Calculated properties

## MgZrN$_{2}$ [No. 46]
PET-MAD-S 1.6 (machine-learned potential) results
remark: without LO-TO splitting
highest phonon wavenumber at q = 0 (without LO–TO splitting): 793 cm⁻¹

## Ag4SrSe2I2 [P4/mmm]
PET-OMat-S (machine-learned potential) results
remark: without LO-TO splitting
highest phonon wavenumber at q = 0 (without LO–TO splitting): 183 cm⁻¹

## wurtzite ZnSe
PET-MAD-S 1.6 (machine-learned potential) results
atomic volume: 22.8 Å³ per atom
measured: volume = 22.39 Å³/atom (diffraction)

## KTlIn$_{2}$C$_{2}$ [No. 187]
r2SCAN results
atomic volume: 21.8 Å³ per atom